Within HISS+SOC, TaNbW10 (P-1, triclinic) is found to have a computed energy band gap of 0.0 eV. ZnRuAs (P4/nmm, tetragonal) was studied in MACE-MPA-0 (machine-learned potential), where its elastic modulus C44 equals 28.74 GPa, its isotropic Poisson ratio (VRH) equals 0.314, its longitudinal acoustic velocity (polycrystalline average) equals 4.491 km s⁻¹, its isotropic aggregate VS equals 2.337 km s⁻¹ and its θD from elastic constants equals 305.7 K. Within DFT (PBEsol), Ga2Al2N3P (P3m1, trigonal) (+0.8% strain applied along the [1-100] axis) (remark: doubtful) is found to have an electron-phonon resistivity at 300 K of 32 uOhm cm. Within r2SCAN meta-GGA, Rb2TlRhF6 (Fm-3m, cubic) is found to have a mean atomic volume of 19 Å³ per atom. HfZrO4 (HZO) (P-4m2, tetragonal) was studied in HSE06 hybrid DFT, where its computed energy band gap equals 6.0 eV. Within PET-OMat-S+D3(BJ) (machine-learned potential), Na2InRhCl6 (R3, rhombohedral) (at the lattice parameters of Na2LiRhCl6) (remark: without LO-TO splitting) is found to have a highest phonon wavenumber at q = 0 (without LO–TO splitting) of 266 cm^-1. Within r2SCAN meta-GGA, gahnite (zinc aluminate) (remark: without LO-TO splitting) is found to have a highest phonon wavenumber at q = 0 (without LO–TO splitting) of 781 cm^-1. When it is measured, the highest zone-centre phonon is 758 cm⁻¹ (single crystal, Raman). Within N12, B19 MoPt is found to have a DOS within ~0.2 eV of EF of 0.751 states/eV per atom and a mean Fermi velocity ⟨vF⟩ of 3.640 10⁵ m/s. Within SCAN, LuGa2AlO6 (R-3, rhombohedral) is found to have a computed min. direct gap of 4.003 eV. Within MACE-MPA-0 (machine-learned potential), LaTaSbO (P4/nmm, tetragonal) is found to have a mean atomic volume of 21 Å³ per atom. Within DFT (PBEsol), TiCu2Sn (I4/mmm) (on the lattice of TiPd2Sn) is found to have a DOS within ~0.2 eV of EF of 0.835 states/eV per atom, a mean Fermi velocity ⟨vF⟩ of 3.155 10⁵ m/s, a direction-averaged Drude plasma frequency of 4.166 eV, a Drude plasma frequency for light polarized in the basal plane of 4.191 eV, a Drude plasma energy ħω_p along the c axis of 4.114 eV and a mean ρ0 × λ over crystal directions of 11.45 10⁻¹⁶ Ω m². Within MACE-MPA-0 (machine-learned potential), Cu4P (I4/m, tetragonal) (at the lattice parameters of Cu4As) (remark: without LO-TO splitting) is found to have a highest phonon wavenumber at q = 0 (without LO–TO splitting) of 173 cm^-1.